Computed values

r2SCAN run on L21 VMn2Al (remark: doubtful) finished: net magnetic moment = 1.04 μB/atom; vs experiment: saturation moment per atom 0.455 μB (L2_1)
HSEsol run on rhombohedral K4PbCTe in R3m finished: computed band gap = 1.85 eV
PBEsol run on cubic germanium nitride (Ge3N4) in I-43d finished: computed smallest direct gap = 1.916 eV
r2SCAN run on Cu3Au-type Pt3Ni, (001)-plane biaxial strain: +1% finished: net magnetic moment = 0.00 μB/atom
r2SCAN run on orthorhombic PdFe2 in Fmmm finished: net magnetic moment = 2.09 μB/atom
PBEsol run on tetragonal SbMoN in P4/nmm (remark: without LO-TO splitting) finished: highest zone-center phonon frequency = 589 cm-1
rVV10 run on rhombohedral PbSc2TiO6 in R32 finished: computed smallest direct gap = 1.826 eV
PBEsol run on SiSn in P63mc finished: formation energy = 0.15 eV/atom
PBE run on rhombohedral ordered Cd0.5Mg0.5SnO3 in R3 finished: mean electron effective mass = 0.22 m_e
GW (G0W0 from PBE) run on tetragonal rutile tin dioxide, (001)-plane biaxial strain: +2% finished: computed band gap = 1.61 eV; vs experiment: unstrained SnO2 (P42/mnm): band gap 3.6 eV (300 K, optical)
PBE run on rock-salt zinc oxide finished: density = 6.676 g/cm³, mean distance to the nearest neighbour = 2.163 Å, lattice constant a = 4.326 Å, mean distance from the Zn site to its 6 nearest neighbours = 2.163 Å; vs experiment: density 6.91 g/cm³ (rock salt), a = 4.28 Å (rock-salt (NaCl), metastable, retained after pressure release, energy-dispersive X-ray diffraction)
PBEsol run on Zr4VCr2N7 in C2/m finished: density of states within about 0.4 eV of the Fermi level = 0.462 states/eV per atom, spin polarisation near the Fermi level = 24.68 %, largest spin moment on one atom = 2.235 μB
MACE-MPA-0 (machine-learned potential) run on trigonal ordered MgS0.5Se0.375Te0.125 in P3m1 finished: bulk modulus = 49 GPa
HSE06@PBE run on orthorhombic CdZn2Te3 in C222_1, (100)-plane biaxial strain: +2.25% finished: computed smallest direct gap = 1.573 eV
PBE run on trigonal BaSr2Ti2SnO9 in P3m1 finished: lattice constant a = 5.686 Å, lattice constant c = 6.981 Å, density = 5.700 g/cm³, mean distance to the nearest neighbour = 2.146 Å, shortest distance from Ba to its first shell of neighbours = 2.844 Å, longest distance from Ba to its first shell of neighbours = 2.902 Å
PBEsol run on rhombohedral ordered Si1.5Ge1.5N4 in R3, uniaxially strained by +4.5% along [0001], zero transverse strain finished: energy relative to the unstrained cell = 27.66 meV/atom, uniaxial stress, positive in tension = 18.79 GPa